1. orthorhombic AlLa3O6 (space group Cmc2_1): r2SCAN meta-GGA lattice thermal conductivity along a at 300 K by the Boltzmann equation in r2SCAN 2.85 W/(m K), lattice thermal conductivity along b at 300 K by the Boltzmann equation in r2SCAN 2.26 W/(m K), lattice thermal conductivity along c at 300 K by the Boltzmann equation in r2SCAN 4.16 W/(m K), free path beyond which half of the heat is carried at 300 K by the Boltzmann equation in r2SCAN 37.2 nm, mean lattice thermal conductivity with one isotope of each element at 300 K by the Boltzmann equation in r2SCAN 3.09 W/(m K), share of the heat-carrying phonons' scattering that is by four-phonon collisions at 300 K by the Boltzmann equation in r2SCAN 7.4 %
2. 2H-CoAgO2 (space group P6_3/mmc): r2SCAN meta-GGA lattice thermal conductivity along a at 300 K by the Boltzmann equation in r2SCAN 93.09 W/(m K), lattice thermal conductivity along b at 300 K by the Boltzmann equation in r2SCAN 93.09 W/(m K), lattice thermal conductivity along c at 300 K by the Boltzmann equation in r2SCAN 38.09 W/(m K), free path beyond which half of the heat is carried at 300 K by the Boltzmann equation in r2SCAN 95.9 nm, mean lattice thermal conductivity with one isotope of each element at 300 K by the Boltzmann equation in r2SCAN 75.96 W/(m K), share of the heat-carrying phonons' scattering that is by four-phonon collisions at 300 K by the Boltzmann equation in r2SCAN 8.9 %
3. rhombohedral InBiSe3 (space group R3m): r2SCAN+rVV10 lattice thermal conductivity along a at 300 K by the Boltzmann equation in r2SCAN 1.22 W/(m K), lattice thermal conductivity along b at 300 K by the Boltzmann equation in r2SCAN 1.22 W/(m K), lattice thermal conductivity along c at 300 K by the Boltzmann equation in r2SCAN 0.47 W/(m K), free path beyond which half of the heat is carried at 300 K by the Boltzmann equation in r2SCAN 12.6 nm, mean lattice thermal conductivity with one isotope of each element at 300 K by the Boltzmann equation in r2SCAN 0.97 W/(m K), share of the heat-carrying phonons' scattering that is by four-phonon collisions at 300 K by the Boltzmann equation in r2SCAN 11.2 %
4. NdPdBi (space group F-43m): r2SCAN meta-GGA lattice thermal conductivity along a at 300 K by the Boltzmann equation in r2SCAN 4.74 W/(m K), lattice thermal conductivity along b at 300 K by the Boltzmann equation in r2SCAN 4.74 W/(m K), lattice thermal conductivity along c at 300 K by the Boltzmann equation in r2SCAN 4.74 W/(m K), free path beyond which half of the heat is carried at 300 K by the Boltzmann equation in r2SCAN 28.0 nm, mean lattice thermal conductivity with one isotope of each element at 300 K by the Boltzmann equation in r2SCAN 4.80 W/(m K), share of the heat-carrying phonons' scattering that is by four-phonon collisions at 300 K by the Boltzmann equation in r2SCAN 10.0 %
5. tetragonal InCu2BSe4 (space group I-4): r2SCAN meta-GGA lattice thermal conductivity along a at 300 K by the Boltzmann equation in r2SCAN 3.34 W/(m K), lattice thermal conductivity along b at 300 K by the Boltzmann equation in r2SCAN 3.34 W/(m K), lattice thermal conductivity along c at 300 K by the Boltzmann equation in r2SCAN 3.23 W/(m K), free path beyond which half of the heat is carried at 300 K by the Boltzmann equation in r2SCAN 70.4 nm, mean lattice thermal conductivity with one isotope of each element at 300 K by the Boltzmann equation in r2SCAN 3.37 W/(m K), share of the heat-carrying phonons' scattering that is by four-phonon collisions at 300 K by the Boltzmann equation in r2SCAN 11.2 %
6. monoclinic AgSeO4 (space group C2/c): r2SCAN meta-GGA (remark: without scattering by spins) lattice thermal conductivity along a at 300 K by the Boltzmann equation in r2SCAN 3.82 W/(m K), lattice thermal conductivity along b at 300 K by the Boltzmann equation in r2SCAN 1.16 W/(m K), lattice thermal conductivity along c at 300 K by the Boltzmann equation in r2SCAN 3.77 W/(m K), mean lattice thermal conductivity with one isotope of each element at 300 K by the Boltzmann equation in r2SCAN 2.87 W/(m K), lattice thermal conductivity in its best direction at 300 K by the Boltzmann equation in r2SCAN 4.46 W/(m K)
7. Na4GeO4 (space group P-1): r2SCAN meta-GGA lattice thermal conductivity along a at 300 K by the Boltzmann equation in r2SCAN 3.37 W/(m K), lattice thermal conductivity along b at 300 K by the Boltzmann equation in r2SCAN 3.46 W/(m K), lattice thermal conductivity along c at 300 K by the Boltzmann equation in r2SCAN 3.49 W/(m K), free path beyond which half of the heat is carried at 300 K by the Boltzmann equation in r2SCAN 18.5 nm, mean lattice thermal conductivity with one isotope of each element at 300 K by the Boltzmann equation in r2SCAN 3.42 W/(m K), share of the heat-carrying phonons' scattering that is by four-phonon collisions at 300 K by the Boltzmann equation in r2SCAN 7.7 %
8. CrPTe3 (space group C2/m): r2SCAN+rVV10 (remark: without scattering by spins) lattice thermal conductivity along a at 300 K by the Boltzmann equation in r2SCAN 0.99 W/(m K), lattice thermal conductivity along b at 300 K by the Boltzmann equation in r2SCAN 2.39 W/(m K), lattice thermal conductivity along c at 300 K by the Boltzmann equation in r2SCAN 2.40 W/(m K), mean lattice thermal conductivity with one isotope of each element at 300 K by the Boltzmann equation in r2SCAN 1.83 W/(m K), lattice thermal conductivity in its best direction at 300 K by the Boltzmann equation in r2SCAN 2.40 W/(m K)
9. SrY2O4 (space group Cmcm): r2SCAN meta-GGA lattice thermal conductivity along a at 300 K by the Boltzmann equation in r2SCAN 11.31 W/(m K), lattice thermal conductivity along b at 300 K by the Boltzmann equation in r2SCAN 7.44 W/(m K), lattice thermal conductivity along c at 300 K by the Boltzmann equation in r2SCAN 6.11 W/(m K), free path beyond which half of the heat is carried at 300 K by the Boltzmann equation in r2SCAN 25.6 nm, mean lattice thermal conductivity with one isotope of each element at 300 K by the Boltzmann equation in r2SCAN 8.30 W/(m K), share of the heat-carrying phonons' scattering that is by four-phonon collisions at 300 K by the Boltzmann equation in r2SCAN 10.3 % [expt.: SrY2O4 (Pnma): thermal conductivity 7.6 W/(m K) (polycrystal, 99% dense, 300 K, laser flash with DSC heat capacity), thermal conductivity 7.6 W/(m K) (polycrystal, 300 K, 98.8% dense, laser flash)]
10. pyrochlore Ru2Lu2O7: r2SCAN meta-GGA (remark: without scattering by spins) lattice thermal conductivity along a at 300 K by the Boltzmann equation in r2SCAN 3.35 W/(m K), lattice thermal conductivity along b at 300 K by the Boltzmann equation in r2SCAN 3.35 W/(m K), lattice thermal conductivity along c at 300 K by the Boltzmann equation in r2SCAN 3.35 W/(m K), mean lattice thermal conductivity with one isotope of each element at 300 K by the Boltzmann equation in r2SCAN 3.36 W/(m K), lattice thermal conductivity in its best direction at 300 K by the Boltzmann equation in r2SCAN 3.35 W/(m K)
11. triclinic IO3 (space group P-1): r2SCAN+D4 lattice thermal conductivity along a at 300 K by the Boltzmann equation in r2SCAN 1.88 W/(m K), lattice thermal conductivity along b at 300 K by the Boltzmann equation in r2SCAN 4.93 W/(m K), lattice thermal conductivity along c at 300 K by the Boltzmann equation in r2SCAN 3.68 W/(m K), share of the heat-carrying phonons' scattering that is by four-phonon collisions at 300 K by the Boltzmann equation in r2SCAN 5.2 %, free path beyond which half of the heat is carried at 300 K by the Boltzmann equation in r2SCAN 23.1 nm, mean lattice thermal conductivity with one isotope of each element at 300 K by the Boltzmann equation in r2SCAN 3.36 W/(m K)
12. ilmenite SnZnO3: r2SCAN meta-GGA lattice thermal conductivity along a at 300 K by the Boltzmann equation in r2SCAN 7.54 W/(m K), lattice thermal conductivity along b at 300 K by the Boltzmann equation in r2SCAN 7.54 W/(m K), lattice thermal conductivity along c at 300 K by the Boltzmann equation in r2SCAN 5.62 W/(m K), free path beyond which half of the heat is carried at 300 K by the Boltzmann equation in r2SCAN 43.2 nm, mean lattice thermal conductivity with one isotope of each element at 300 K by the Boltzmann equation in r2SCAN 6.98 W/(m K), share of the heat-carrying phonons' scattering that is by four-phonon collisions at 300 K by the Boltzmann equation in r2SCAN 12.9 %
13. Ga4SnSb2Te (space group I-42m): r2SCAN meta-GGA lattice thermal conductivity along a at 300 K by the Boltzmann equation in r2SCAN 14.17 W/(m K), lattice thermal conductivity along b at 300 K by the Boltzmann equation in r2SCAN 14.17 W/(m K), lattice thermal conductivity along c at 300 K by the Boltzmann equation in r2SCAN 12.64 W/(m K), free path beyond which half of the heat is carried at 300 K by the Boltzmann equation in r2SCAN 159.1 nm, mean lattice thermal conductivity with one isotope of each element at 300 K by the Boltzmann equation in r2SCAN 13.93 W/(m K), share of the heat-carrying phonons' scattering that is by four-phonon collisions at 300 K by the Boltzmann equation in r2SCAN 11.9 %
14. orthorhombic V4YGd3O16 (space group C222): r2SCAN meta-GGA (remark: without scattering by spins) lattice thermal conductivity along a at 300 K by the Boltzmann equation in r2SCAN 7.37 W/(m K), lattice thermal conductivity along b at 300 K by the Boltzmann equation in r2SCAN 6.12 W/(m K), lattice thermal conductivity along c at 300 K by the Boltzmann equation in r2SCAN 5.95 W/(m K), mean lattice thermal conductivity with one isotope of each element at 300 K by the Boltzmann equation in r2SCAN 6.50 W/(m K), lattice thermal conductivity in its best direction at 300 K by the Boltzmann equation in r2SCAN 7.37 W/(m K)
15. orthorhombic InZnON (space group Pmc2_1): r2SCAN meta-GGA lattice thermal conductivity along a at 300 K by the Boltzmann equation in r2SCAN 34.48 W/(m K), lattice thermal conductivity along b at 300 K by the Boltzmann equation in r2SCAN 23.37 W/(m K), lattice thermal conductivity along c at 300 K by the Boltzmann equation in r2SCAN 25.02 W/(m K), free path beyond which half of the heat is carried at 300 K by the Boltzmann equation in r2SCAN 128.8 nm, mean lattice thermal conductivity with one isotope of each element at 300 K by the Boltzmann equation in r2SCAN 28.50 W/(m K), share of the heat-carrying phonons' scattering that is by four-phonon collisions at 300 K by the Boltzmann equation in r2SCAN 7.6 %
16. CaGa2Te4 (space group Cccm): r2SCAN+rVV10 lattice thermal conductivity along a at 300 K by the Boltzmann equation in r2SCAN 2.26 W/(m K), lattice thermal conductivity along b at 300 K by the Boltzmann equation in r2SCAN 1.09 W/(m K), lattice thermal conductivity along c at 300 K by the Boltzmann equation in r2SCAN 1.10 W/(m K), free path beyond which half of the heat is carried at 300 K by the Boltzmann equation in r2SCAN 21.3 nm, mean lattice thermal conductivity with one isotope of each element at 300 K by the Boltzmann equation in r2SCAN 1.50 W/(m K), share of the heat-carrying phonons' scattering that is by four-phonon collisions at 300 K by the Boltzmann equation in r2SCAN 7.9 %
17. tungstenite (WS2) (space group P6_3/mmc): r2SCAN+rVV10 lattice thermal conductivity along a at 300 K by the Boltzmann equation in r2SCAN 201.44 W/(m K), lattice thermal conductivity along b at 300 K by the Boltzmann equation in r2SCAN 201.44 W/(m K), free path beyond which half of the heat is carried at 300 K by the Boltzmann equation in r2SCAN 373.0 nm, mean lattice thermal conductivity with one isotope of each element at 300 K by the Boltzmann equation in r2SCAN 185.30 W/(m K), share of the heat-carrying phonons' scattering that is by four-phonon collisions at 300 K by the Boltzmann equation in r2SCAN 4.6 %, lattice thermal conductivity in its best direction at 300 K by the Boltzmann equation in r2SCAN 201.44 W/(m K) [expt.: thermal conductivity 124 W/(m K) (in the basal plane, 295 K)]
18. trigonal TiLaSbO6 (space group P312): r2SCAN meta-GGA lattice thermal conductivity along a at 300 K by the Boltzmann equation in r2SCAN 5.30 W/(m K), lattice thermal conductivity along b at 300 K by the Boltzmann equation in r2SCAN 5.30 W/(m K), lattice thermal conductivity along c at 300 K by the Boltzmann equation in r2SCAN 4.28 W/(m K), free path beyond which half of the heat is carried at 300 K by the Boltzmann equation in r2SCAN 15.8 nm, mean lattice thermal conductivity with one isotope of each element at 300 K by the Boltzmann equation in r2SCAN 4.97 W/(m K), share of the heat-carrying phonons' scattering that is by four-phonon collisions at 300 K by the Boltzmann equation in r2SCAN 4.4 %
19. rhombohedral GaCdSbS (space group R3m): r2SCAN+rVV10 lattice thermal conductivity along a at 300 K by the Boltzmann equation in r2SCAN 12.74 W/(m K), lattice thermal conductivity along b at 300 K by the Boltzmann equation in r2SCAN 12.74 W/(m K), lattice thermal conductivity along c at 300 K by the Boltzmann equation in r2SCAN 10.74 W/(m K), free path beyond which half of the heat is carried at 300 K by the Boltzmann equation in r2SCAN 124.4 nm, mean lattice thermal conductivity with one isotope of each element at 300 K by the Boltzmann equation in r2SCAN 12.34 W/(m K), share of the heat-carrying phonons' scattering that is by four-phonon collisions at 300 K by the Boltzmann equation in r2SCAN 19.1 %
20. YTa3O9 (space group P21/m): r2SCAN meta-GGA lattice thermal conductivity along a at 300 K by the Boltzmann equation in r2SCAN 4.58 W/(m K), lattice thermal conductivity along b at 300 K by the Boltzmann equation in r2SCAN 8.20 W/(m K), lattice thermal conductivity along c at 300 K by the Boltzmann equation in r2SCAN 4.84 W/(m K), free path beyond which half of the heat is carried at 300 K by the Boltzmann equation in r2SCAN 20.8 nm, mean lattice thermal conductivity with one isotope of each element at 300 K by the Boltzmann equation in r2SCAN 5.87 W/(m K), share of the heat-carrying phonons' scattering that is by four-phonon collisions at 300 K by the Boltzmann equation in r2SCAN 6.1 %
21. orthorhombic ZnLaCsTe3 (space group Cmcm): r2SCAN+rVV10 lattice thermal conductivity along a at 300 K by the Boltzmann equation in r2SCAN 1.45 W/(m K), lattice thermal conductivity along b at 300 K by the Boltzmann equation in r2SCAN 0.39 W/(m K), lattice thermal conductivity along c at 300 K by the Boltzmann equation in r2SCAN 0.81 W/(m K), free path beyond which half of the heat is carried at 300 K by the Boltzmann equation in r2SCAN 12.2 nm, mean lattice thermal conductivity with one isotope of each element at 300 K by the Boltzmann equation in r2SCAN 0.89 W/(m K), share of the heat-carrying phonons' scattering that is by four-phonon collisions at 300 K by the Boltzmann equation in r2SCAN 11.1 %
22. Sr3Sn2O7 (space group Cmc21): r2SCAN meta-GGA lattice thermal conductivity along a at 300 K by the Boltzmann equation in r2SCAN 2.05 W/(m K), lattice thermal conductivity along b at 300 K by the Boltzmann equation in r2SCAN 2.51 W/(m K), lattice thermal conductivity along c at 300 K by the Boltzmann equation in r2SCAN 2.78 W/(m K), free path beyond which half of the heat is carried at 300 K by the Boltzmann equation in r2SCAN 26.3 nm, mean lattice thermal conductivity with one isotope of each element at 300 K by the Boltzmann equation in r2SCAN 2.45 W/(m K), share of the heat-carrying phonons' scattering that is by four-phonon collisions at 300 K by the Boltzmann equation in r2SCAN 13.5 %
23. rhombohedral ZnThAsN (space group R-3m): r2SCAN meta-GGA lattice thermal conductivity along a at 300 K by the Boltzmann equation in r2SCAN 10.05 W/(m K), lattice thermal conductivity along b at 300 K by the Boltzmann equation in r2SCAN 10.05 W/(m K), lattice thermal conductivity along c at 300 K by the Boltzmann equation in r2SCAN 3.96 W/(m K), free path beyond which half of the heat is carried at 300 K by the Boltzmann equation in r2SCAN 75.1 nm, mean lattice thermal conductivity with one isotope of each element at 300 K by the Boltzmann equation in r2SCAN 8.09 W/(m K), share of the heat-carrying phonons' scattering that is by four-phonon collisions at 300 K by the Boltzmann equation in r2SCAN 6.0 %
24. tetragonal VTbO4 (space group I4_1/amd): r2SCAN meta-GGA lattice thermal conductivity along a at 300 K by the Boltzmann equation in r2SCAN 7.88 W/(m K), lattice thermal conductivity along b at 300 K by the Boltzmann equation in r2SCAN 7.88 W/(m K), lattice thermal conductivity along c at 300 K by the Boltzmann equation in r2SCAN 10.03 W/(m K), free path beyond which half of the heat is carried at 300 K by the Boltzmann equation in r2SCAN 40.1 nm, mean lattice thermal conductivity with one isotope of each element at 300 K by the Boltzmann equation in r2SCAN 8.60 W/(m K), share of the heat-carrying phonons' scattering that is by four-phonon collisions at 300 K by the Boltzmann equation in r2SCAN 6.0 %
25. Al2MgO4 spinel: r2SCAN meta-GGA lattice thermal conductivity along a at 300 K by the Boltzmann equation in r2SCAN 35.73 W/(m K), lattice thermal conductivity along b at 300 K by the Boltzmann equation in r2SCAN 35.73 W/(m K), lattice thermal conductivity along c at 300 K by the Boltzmann equation in r2SCAN 35.73 W/(m K), free path beyond which half of the heat is carried at 300 K by the Boltzmann equation in r2SCAN 87.5 nm, mean lattice thermal conductivity with one isotope of each element at 300 K by the Boltzmann equation in r2SCAN 36.30 W/(m K), share of the heat-carrying phonons' scattering that is by four-phonon collisions at 300 K by the Boltzmann equation in r2SCAN 3.0 % [expt.: thermal conductivity 15.1 W/(m K) (spinel, ceramic), thermal conductivity 14.6 W/(m K) (spinel, 300 K)]
26. Cs3AuSn4 (space group Pmmn): r2SCAN meta-GGA lattice thermal conductivity along a at 300 K by the Boltzmann equation in r2SCAN 0.28 W/(m K), lattice thermal conductivity along b at 300 K by the Boltzmann equation in r2SCAN 0.24 W/(m K), lattice thermal conductivity along c at 300 K by the Boltzmann equation in r2SCAN 0.61 W/(m K), free path beyond which half of the heat is carried at 300 K by the Boltzmann equation in r2SCAN 13.1 nm, mean lattice thermal conductivity with one isotope of each element at 300 K by the Boltzmann equation in r2SCAN 0.38 W/(m K), share of the heat-carrying phonons' scattering that is by four-phonon collisions at 300 K by the Boltzmann equation in r2SCAN 16.6 %
27. Cu2MgSiTe4 (space group I-42m): r2SCAN meta-GGA lattice thermal conductivity along a at 300 K by the Boltzmann equation in r2SCAN 6.61 W/(m K), lattice thermal conductivity along b at 300 K by the Boltzmann equation in r2SCAN 6.61 W/(m K), lattice thermal conductivity along c at 300 K by the Boltzmann equation in r2SCAN 5.26 W/(m K), free path beyond which half of the heat is carried at 300 K by the Boltzmann equation in r2SCAN 111.1 nm, mean lattice thermal conductivity with one isotope of each element at 300 K by the Boltzmann equation in r2SCAN 6.29 W/(m K), share of the heat-carrying phonons' scattering that is by four-phonon collisions at 300 K by the Boltzmann equation in r2SCAN 16.6 %
28. tetragonal Ga4SiSb2Te (space group I-42m): r2SCAN+rVV10 lattice thermal conductivity along a at 300 K by the Boltzmann equation in r2SCAN 13.92 W/(m K), lattice thermal conductivity along b at 300 K by the Boltzmann equation in r2SCAN 13.92 W/(m K), lattice thermal conductivity along c at 300 K by the Boltzmann equation in r2SCAN 11.92 W/(m K), free path beyond which half of the heat is carried at 300 K by the Boltzmann equation in r2SCAN 131.9 nm, mean lattice thermal conductivity with one isotope of each element at 300 K by the Boltzmann equation in r2SCAN 13.58 W/(m K), share of the heat-carrying phonons' scattering that is by four-phonon collisions at 300 K by the Boltzmann equation in r2SCAN 11.9 %
29. hexagonal WCdN2 (space group P6_3/mmc): r2SCAN meta-GGA (remark: without scattering by electrons; metallic, and in good metals electrons carry most of the heat; the lattice part leaves out scattering by electrons, so may be too high) lattice thermal conductivity along a at 300 K by the Boltzmann equation in r2SCAN 63.39 W/(m K), lattice thermal conductivity along b at 300 K by the Boltzmann equation in r2SCAN 63.39 W/(m K), lattice thermal conductivity along c at 300 K by the Boltzmann equation in r2SCAN 22.72 W/(m K), mean lattice thermal conductivity with one isotope of each element at 300 K by the Boltzmann equation in r2SCAN 54.15 W/(m K), lattice thermal conductivity in its best direction at 300 K by the Boltzmann equation in r2SCAN 63.39 W/(m K)
30. tetragonal Sn2CdBeP4 (space group I-4): r2SCAN meta-GGA lattice thermal conductivity along a at 300 K by the Boltzmann equation in r2SCAN 18.55 W/(m K), lattice thermal conductivity along b at 300 K by the Boltzmann equation in r2SCAN 18.55 W/(m K), lattice thermal conductivity along c at 300 K by the Boltzmann equation in r2SCAN 17.15 W/(m K), free path beyond which half of the heat is carried at 300 K by the Boltzmann equation in r2SCAN 383.0 nm, mean lattice thermal conductivity with one isotope of each element at 300 K by the Boltzmann equation in r2SCAN 19.44 W/(m K), share of the heat-carrying phonons' scattering that is by four-phonon collisions at 300 K by the Boltzmann equation in r2SCAN 8.0 %
31. orthorhombic BaKPO4 (space group Pnma): r2SCAN meta-GGA lattice thermal conductivity along a at 300 K by the Boltzmann equation in r2SCAN 1.24 W/(m K), lattice thermal conductivity along b at 300 K by the Boltzmann equation in r2SCAN 1.22 W/(m K), lattice thermal conductivity along c at 300 K by the Boltzmann equation in r2SCAN 1.08 W/(m K), free path beyond which half of the heat is carried at 300 K by the Boltzmann equation in r2SCAN 8.9 nm, mean lattice thermal conductivity with one isotope of each element at 300 K by the Boltzmann equation in r2SCAN 1.18 W/(m K), share of the heat-carrying phonons' scattering that is by four-phonon collisions at 300 K by the Boltzmann equation in r2SCAN 17.0 %
32. orthorhombic ScCuSrTe3 (space group Cmcm): r2SCAN+rVV10 lattice thermal conductivity along a at 300 K by the Boltzmann equation in r2SCAN 2.76 W/(m K), lattice thermal conductivity along b at 300 K by the Boltzmann equation in r2SCAN 1.06 W/(m K), lattice thermal conductivity along c at 300 K by the Boltzmann equation in r2SCAN 1.29 W/(m K), free path beyond which half of the heat is carried at 300 K by the Boltzmann equation in r2SCAN 12.9 nm, mean lattice thermal conductivity with one isotope of each element at 300 K by the Boltzmann equation in r2SCAN 1.71 W/(m K), share of the heat-carrying phonons' scattering that is by four-phonon collisions at 300 K by the Boltzmann equation in r2SCAN 13.4 %